PBE run on TaNbSi2C4 (P3m1) finished: DOS within ~0.4 eV of EF = 0.371 states/eV per atom
PET-OMat-S (machine-learned potential) run on hexagonal ordered Ge1.5Si1.5N4 (P-6, #174), neutral V_N defect (next to 3 Si), 28-atom host supercell, chemical potentials taken from the elemental phases finished: defect formation energy = 4.51 eV
r2SCAN run on GeIn2Te4, sheet finished: DOS within ~0.4 eV of EF = 0.221 states/eV per atom
PBE run on tetrataenite (NiFe), (101) slab, film thickness 6.2 Å finished: net magnetic moment μ = 1.72 μ_B/atom
r2SCAN run on Zr2Ti2NbN5 (Immm), (010) surface, 8.8 Å film finished: DOS within ~0.2 eV of EF = 0.376 states/eV per atom
rSCAN run on 1T-TiSe2 (P-3m1), sheet, 2 layers (remark: doubtful) finished: work function Φ = 5.51 eV
PBE+D4 run on zinc-blende ZnSe (F-43m), (110) surface, 6.0 Å film finished: EA = 3.63 eV [expt.: electron affinity = 4.12 eV ((110) face, photoemission ionisation energy minus band gap)]
LDA run on Ta3NbW2C6 (P-62m) finished: formation enthalpy = -0.23 eV atom⁻¹